Simulation summary

## C34H24Se2 (#15)
r2SCAN+D4 results
formation energy: 0.01 eV/atom

## ordered ZrSi1.25Ge0.75 (#8)
optB88-vdW results
remark: doubtful: it includes the strain energy of another functional's geometry
formation energy: -0.57 eV/atom

## MgPt2Al (#123)
rSCAN results
remark: doubtful: it includes the strain energy of another functional's geometry
formation energy: -1.00 eV/atom

## Au3Ga (R3)
GGA-PBEsol results
formation energy: -0.11 eV/atom

## PdCo7Ge4 (P-3m1)
MACE-MPA-0 (machine-learned potential) results
formation energy: -0.13 eV/atom

## AgIn (#166)
PET-OMAD-S (machine-learned potential) results
formation energy: 0.00 eV/atom

## ThSe2 (#129)
r²SCAN results
formation energy: -1.92 eV/atom

## Cu2GeSe3 (Cm)
vdW-DF3-opt2 results
formation energy: -0.16 eV/atom
observed: Cu2GeSe3 (Cc): formation enthalpy = -173.9 kJ/mol, or -0.3004 eV/atom (powder, 298 K, EMF with a solid Cu+ electrolyte)

## Tl2CuNiCl6 (#164)
GGA-PBEsol results
remark: doubtful
formation energy: -0.75 eV/atom

## SnGeSi4 (#164)
HSE06 results
remark: doubtful: it includes the strain energy of another functional's geometry
formation energy: 0.11 eV/atom

## Hf2MoIn (#123)
RPA@r2SCAN results
formation energy: -0.22 eV/atom

## GdFe9Ga4B (#140)
PBE+U results
formation energy: -0.19 eV/atom